Simulation summary

Formula & Space group & Case & Method & Remark & Result & experiment \\
\hline
Hg$_6$Se$_5$Te & R3, no. 146 & with the lattice vectors of Cd$_6$Se$_5$Te & LDA & - & mean distance to the nearest neighbour 2.617 Å; mean distance from the Hg site to its 4 nearest neighbours 2.640 Å & - \\
B2 TiZn & Pm$\bar{3}$m, no. 221 & - & revPBE & - & calculated band gap 0.0 eV & - \\
ordered AlSe$_{0.5}$S$_{0.5}$ & R3m, no. 160 & - & PBE+D3(BJ) & - & static permittivity 8 & - \\
CdV$_2$Se$_4$ & Fd$\bar{3}$m, no. 227 & with the lattice vectors of CdCr$_2$Se$_4$ & PBEsol & - & mean distance to the nearest neighbour 2.538 Å; mean distance from the V site to its 6 nearest neighbours 2.534 Å & - \\
PtIn$_2$ & Fm$\bar{3}$m, no. 225 & - & PBEsol & - & volume 21 Å³/atom & volume = 21.37 Å³/atom (diffraction) \\
NbAl & Cmme, no. 67 & with the lattice vectors of WAl & r2SCAN & - & mean distance to the nearest neighbour 2.671 Å; mean distance from the Nb site to its 14 nearest neighbours 2.941 Å & - \\
ordered Cd$_{0.5}$Hg$_{0.5}$Se & Cm, no. 8 & - & r2SCAN & - & bulk modulus 51 GPa & - \\
ordered Ba$_{0.5}$Sr$_{0.5}$TiO$_3$ & Fm$\bar{3}$m, no. 225 & uniaxial strain ε = -1% along [110] & r2SCAN & - & mean electron mass 0.62 m_e & - \\
lithium zirconium nitride & P$\bar{3}$m1, no. 164 & - & GLLB-SC & - & calculated band gap 3.5 eV & - \\
Mg2CdO3 & Immm & +3% biaxial strain in the (001) plane & optB88-vdW & - & mean electron mass 0.24 m_e & - \\
CaMg$_2$Sb$_2$ & P$\bar{3}$m1, no. 164 & +1% [11$\bar{2}$0] uniaxial strain, lateral dimensions fixed & PBE & - & energy relative to the unstrained cell 0.677 meV/atom; uniaxial stress, positive in tension 0.764 GPa & - \\
BaSr$_2$Hf$_3$O$_9$ & P$\bar{3}$m1, no. 164 & - & PBE & doubtful & hole mass (harmonic mean over directions) 1.275 m_e & - \\
ordered CsPbBr$_{1.5}$Cl$_{1.5}$ & R$\bar{3}$m, no. 166 & +2% (0001) biaxial strain, out-of-plane dimension fixed & HSE06@PBE & - & calculated band gap 2.4 eV & unstrained CsPbBr1.5Cl1.5 (alloy, Pnma): band gap = 2.6 eV (diffuse reflectance) \\
IrCu$_2$Al$_6$ & P2/m, no. 10 & at 16 gigapascals & r2SCAN & - & longest distance from Al to its first shell of neighbours 2.870 Å; change in volume -10.33 % & - \\
RhCoCuNi & Pmm2, no. 25 & ordered Pmm2 structure with 100% unlike-atom pairs & PBE & - & lattice constant a 2.564 Å; lattice constant b 4.213 Å; lattice constant c 4.505 Å; density 9.696 g/cm³; mean distance to the nearest neighbour 2.533 Å & - \\
HgTeWO6 & P-421m & - & r2SCAN+rVV10 & doubtful: it includes the strain energy of another functional's geometry & energy of formation -1.5 eV/atom & - \\
RhCu$_3$ & Cmme, no. 67 & - & PET-OMat-S (machine-learned potential) & without LO-TO splitting & top optical phonon 248 cm-1 & - \\
lead iodide & - & freestanding sheet & optB88-vdW & - & mean electron mass 0.29 m_e & - \\
ordered ZnTe$_{0.75}$Se$_{0.25}$ & P$\bar{4}$3m, no. 215 & - & LDA & - & density 5.844 g/cm³; mean distance to the nearest neighbour 2.508 Å; lattice constant a 5.901 Å; mean distance from the Zn site to its 4 nearest neighbours 2.556 Å & - \\
wurtzite cadmium telluride & P6$_3$mc, no. 186 & input geometry: Cmc2_1, No. 36 & bond-order (force field) & - & shear modulus (Hill average) 15.79 GPa; Young's modulus (Hill average) 41.48 GPa; elastic constant C11 59.36 GPa; elastic constant C12 27.78 GPa; elastic constant C13 23.82 GPa; elastic constant C33 63.66 GPa & CdTe (F-43m): shear modulus = 13.9 GPa (polycrystal); CdTe (zincblende, F-43m): Young's modulus = 37 GPa \\
yttrium orthoaluminate & Imma, no. 74 & uniaxial strain ε = +1.5% along [001] & SevenNet-0 (machine-learned potential) & - & volume 10 Å³/atom & unstrained YAlO3 (P63/mmc): volume = 12.34 Å³/atom (diffraction) \\
MnNi$_2$Ge & Fm$\bar{3}$m, no. 225 & with the lattice vectors of MnNi$_2$Sb & LDA & - & net moment 1.0 μB/atom & - \\
RuNbO$_4$ & Cmmm, no. 65 & - & PBE & - & longest distance from Nb to its first shell of neighbours 2.017 Å & - \\
InScO$_3$ & R3c, no. 161 & at 20 gigapascals & PBEsol & - & volume 11 Å³/atom & - \\
Ba$_2$OsAlO$_6$ & Fm$\bar{3}$m, no. 225 & - & r2SCAN & not the ground state & volume 12 Å³/atom & - \\
alpha-cesium tin bromide & - & - & CHGNet 0.3.0 (machine-learned potential) & - & shear modulus (Hill average) 1.45 GPa; Young's modulus (Hill average) 4.23 GPa; elastic constant C11 25.12 GPa; elastic constant C12 14.81 GPa; elastic constant C44 0.38 GPa; Poisson's ratio (Hill average) 0.461 & - \\
SnGeSe2 & - & sheet, +2% uniaxial strain along a shortest lattice vector & LDA & without LO-TO splitting & top optical phonon 227 cm-1 & - \\
germanium diselenide & P$\bar{3}$m1, no. 164 & - & rVV10 & - & density of states at the Fermi level 0.381 states/eV per atom; mean Fermi velocity 3.162 10⁵ m/s; energy relative to the I-42d structure 133.6 meV/atom & - \\
Li$_7$Ag$_2$N$_3$ & R$\bar{3}$m, no. 166 & - & HSE06 & - & calculated band gap 1.5 eV & - \\
pyrochlore bismuth stannate & - & +3% isotropic strain within the (001) plane & PBEsol & - & density 8.203 g/cm³; mean distance to the nearest neighbour 2.157 Å; shortest distance from Sn to its first shell of neighbours 2.086 Å; longest distance from Sn to its first shell of neighbours 2.113 Å; strain normal to the (001) plane -2.441 % & - \\
Si$_4$Ge$_2$CSn & P3m1, no. 156 & ordered P3m1 structure with 8% unlike-atom pairs & r2SCAN & - & density of states within about 0.4 eV of the Fermi level 0.156 states/eV per atom & - \\
L12 PtNi$_3$ & Pm$\bar{3}$m, no. 221 & - & PBE & - & net moment 0.6 μB/atom & saturation moment per atom = 0.38 μB (Cu3Au type (L1_2), ordered, annealed, ordered; extrapolated to 0 K) \\